Simulation summary

crystal; symmetry; case; functional; result; experimental value
Pb2HfTiO6; P4mm; -; SevenNet-l3i5+D3(BJ) (machine-learned potential); "elastic constant C44 38.56 GPa; Poisson's ratio (Hill average) 0.314; longitudinal speed of sound in a polycrystal 4.657 km/s; transverse speed of sound in a polycrystal 2.426 km/s; elastic Debye temperature 339.2 K"; -
Sn2GeSi; P-4m2; -; GFN1-xTB (tight binding); "elastic constant C44 19.23 GPa; Poisson's ratio (Hill average) 0.388; Vickers hardness (empirical estimate) 2.392 GPa; longitudinal speed of sound in a polycrystal 4.157 km/s; transverse speed of sound in a polycrystal 1.775 km/s; elastic Debye temperature 196.9 K"; -
La2MoFeSi2; P-4m2; -; SevenNet-0 (machine-learned potential); "elastic constant C44 22.60 GPa; Poisson's ratio (Hill average) 0.337; longitudinal speed of sound in a polycrystal 3.987 km/s; transverse speed of sound in a polycrystal 1.978 km/s; elastic Debye temperature 237.5 K"; -
Y2InGaS6; P-6m2; -; MACE-MPA-0+D3(BJ) (machine-learned potential); elastic constant C44 31.77 GPa; -
MgZnHf2O6; R3; -; SevenNet-l3i5 (machine-learned potential); "elastic constant C44 35.20 GPa; Poisson's ratio (Hill average) 0.347; longitudinal speed of sound in a polycrystal 5.200 km/s; transverse speed of sound in a polycrystal 2.518 km/s; elastic Debye temperature 369.6 K"; -
PbCdTe2; P3m1; -; DFT-PBE; elastic constant C44 -7.86 GPa; -
titanium aluminium carbide 312; P6_3/mmc; -; MACE-MPA-0 (machine-learned potential); "elastic constant C44 91.40 GPa; Poisson's ratio (Hill average) 0.203; longitudinal speed of sound in a polycrystal 8.111 km/s; transverse speed of sound in a polycrystal 4.948 km/s; elastic Debye temperature 697.4 K"; Poisson's ratio = 0.2 (295 K, pulse-echo ultrasound), longitudinal speed of sound = 8880 m/s (312 MAX phase), transverse speed of sound = 5.44 km/s (polycrystal, ultrasonic pulse-echo), Debye temperature = 758 K (polycrystal, from elastic constants, ultrasonic pulse-echo)
WReO6; P4/mbm; -; PET-OMAD-S (machine-learned potential); elastic constant C44 64.40 GPa; -
ordered Cd0.5Hg0.5S; P-4m2; cell parameters taken from CdHgSe2; Stillinger-Weber (force field); "elastic constant C44 33.82 GPa; Poisson's ratio (Hill average) 0.237; longitudinal speed of sound in a polycrystal 3.880 km/s; transverse speed of sound in a polycrystal 2.279 km/s; elastic Debye temperature 247.9 K"; -
In2Ga2AlP5; R3m; -; GFN1-xTB (tight binding); "elastic constant C44 28.68 GPa; Poisson's ratio (Hill average) 0.300; Vickers hardness (empirical estimate) 4.894 GPa; longitudinal speed of sound in a polycrystal 5.401 km/s; transverse speed of sound in a polycrystal 2.886 km/s; elastic Debye temperature 335.0 K"; -
CsCl-type AgSc; -; -; DFT-PBEsol; "elastic constant C44 48.83 GPa; Poisson's ratio (Hill average) 0.325; longitudinal speed of sound in a polycrystal 4.622 km/s; transverse speed of sound in a polycrystal 2.354 km/s; elastic Debye temperature 292.3 K"; -
rock-salt ZrN; Fm-3m; -; DFT-r2SCAN; "elastic constant C44 128.6 GPa; Poisson's ratio (Hill average) 0.247; longitudinal speed of sound in a polycrystal 8.132 km/s; transverse speed of sound in a polycrystal 4.713 km/s; elastic Debye temperature 678.8 K"; C44 = 138 GPa (295 K, neutron scattering), Poisson's ratio = 0.25, Debye temperature = 515 K (B1, calorimetric, computed per mole of metal atoms only, low-temperature specific heat)
ordered HgS0.5Se0.5; P3m1; -; PET-OMat-S (machine-learned potential); "elastic constant C44 12.98 GPa; Poisson's ratio (Hill average) 0.351; longitudinal speed of sound in a polycrystal 2.956 km/s; transverse speed of sound in a polycrystal 1.415 km/s; elastic Debye temperature 154.3 K"; -
Li4AuCuSb2; R3m; -; DFT-PBEsol; elastic constant C44 23.88 GPa; -
Sc5In2N7; I4/mmm; -; PET-OMat-S (machine-learned potential); "elastic constant C44 130.4 GPa; Poisson's ratio (Hill average) 0.223; longitudinal speed of sound in a polycrystal 7.955 km/s; transverse speed of sound in a polycrystal 4.752 km/s; elastic Debye temperature 684.2 K"; -
CuGe3Se3Te; P4/mmm; -; MACE-MPA-0 (machine-learned potential); "elastic constant C44 20.94 GPa; Poisson's ratio (Hill average) 0.276; longitudinal speed of sound in a polycrystal 4.128 km/s; transverse speed of sound in a polycrystal 2.296 km/s; elastic Debye temperature 270.6 K"; -